cubic NaMoTl₂F₆ (space group Fm3̄m, #225), under biaxial strain of +1% in the (111) plane by DFT (PBEsol) → volume 15.9 Å³ per atom; vs experiment: unstrained NaMoTl2F6 (Fm-3m): volume 16.17 Å³/atom (diffraction)
ScTaB4 (space group Immm) by HISS → calculated band gap 0.00 eV
monoclinic K₂TlInI₄ (space group P2/m, #10) by hybrid DFT (HSE06) → calculated band gap 3.34 eV
Pb2AlTaO6 (space group Fm-3m) by revTPSS → hole mass (harmonic mean over directions) 0.429 m_e